Computed values

* FrPbF₃ [R3c, no. 161]: GGA-PBEsol static relative permittivity 18.2
* SnSi5C6 [P3m1]: GGA-PBEsol static relative permittivity 11.1
* MgZn4Se5 [I-4]: GGA-PBEsol static relative permittivity 9.6
* KTaO₃ [R3̄, no. 148]: GGA-PBEsol static relative permittivity 10.3; vs measured: KTaO3 (cubic perovskite, Pm-3m): static permittivity 242 (298 K)
* LiAg₃TiSe₂S₂ [Cmm2, no. 35]: GGA-PBEsol static relative permittivity 13.2
* Sr₂AuO₂Cl [R3̄m, no. 166]: r2SCAN+D3(BJ) static relative permittivity 7.8
* CaGeF6 [Fm-3m]: r²SCAN static relative permittivity 4.4
* brownmillerite Sr₂In₂O₅, uniaxially strained by +1.6% along [100], zero transverse strain: GGA-PBEsol (remark: doubtful) static relative permittivity 14.8
* CdHgZn₂S₄ [I4̄2m, no. 121], in the MgHgZn₂S₄ lattice: GGA-PBEsol (remark: doubtful) static relative permittivity 11.3
* LuSc3S4F4 [I4mm], +1.5% biaxial strain in the (110) plane: r²SCAN (remark: doubtful) static relative permittivity 23.3
* MgGa2SeS2Te [P1]: GGA-PBEsol static relative permittivity 10.0
* zinc-blende BeSe: SOGGA11 static relative permittivity 7.8
* tetragonal SrHfO₃: GGA-PBEsol (remark: doubtful: two programs disagree under PBEsol) static relative permittivity 39.5; vs measured: SrHfO3 (Pnma): static permittivity 31 (ceramic, at 1 MHz)
* Mg₂CdZnS₄ [P4̄m2, no. 115]: GGA-PBEsol static relative permittivity 8.0
* InGaAl₂P₄ [Cm, no. 8], -1.5% (001) biaxial strain: r²SCAN static relative permittivity 10.6
* PbBiO₂F [P2₁/m, no. 11], -0.75% [001] uniaxial strain: GGA-PBEsol static relative permittivity 24.5
* ordered Mg₀.₅Hg₀.₅O [R3̄m, no. 166]: r2SCAN+D3(BJ) static relative permittivity 8.2
* CaPdH₄ [Immm, no. 71]: r²SCAN static relative permittivity 14.4
* zinc-blende ZnS, +4.5% [110]/[001] shear strain: GGA-PBEsol static relative permittivity 9.0; vs measured: unstrained ZnS (F-43m): static permittivity 8.9 (300 K, oscillator fit to infrared reflectivity)
* CsKWO₂F₄ [Cm, no. 8]: r2SCAN+D3(BJ)-ATM static relative permittivity 8.1
* Rb₂CaCd₂O₄ [C2/m, no. 12]: r²SCAN static relative permittivity 9.4
* LaScTa₂O₈ [C2, no. 5]: GGA-PBEsol static relative permittivity 32.4
* CsAcS₂ [R3̄m, no. 166]: GGA-PBEsol static relative permittivity 12.3
* InBN₂ [P4̄m2, no. 115], at a pressure of 1.5 GPa: GGA-PBEsol (remark: doubtful) static relative permittivity 17.6
* AlSb [F-43m], +1.5% biaxial strain in the (110) plane, other dimensions held: GGA-PBEsol (remark: doubtful) static relative permittivity 13.8; vs measured: unstrained AlSb (F-43m): static permittivity 11 (300 K)
* Na2GaI3 [Immm]: r²SCAN static relative permittivity 17.7
* TlCdBiCl₆ [P312, no. 149]: GGA-PBEsol static relative permittivity 11.8
* La5YSc2O12 [P1]: GGA-PBEsol static relative permittivity 17.9
* ZnSiSb₂ [Pna2₁, no. 33]: r²SCAN (remark: doubtful) static relative permittivity 14.2
* Lu₃AgO₆ [P2/m, no. 10]: r²SCAN (remark: doubtful) static relative permittivity 22.2
* ordered Zr₀.₇₅Ti₀.₂₅O₂ [P4̄3m, no. 215], -0.8% (001) biaxial strain: GGA-PBEsol static relative permittivity 30.8
* RbAg₂RhF₆ [R3̄, no. 148], +1.6% (112̄0) biaxial strain, out-of-plane dimension fixed: r²SCAN static relative permittivity 6.3